As measured, InNbO4 (P2/c) has a volume of 11.96 Å³/atom (diffraction). InNbO4 (indium orthoniobate) [P21212] was studied in r2SCAN meta-GGA, where its volume equals 12 Å^3/atom.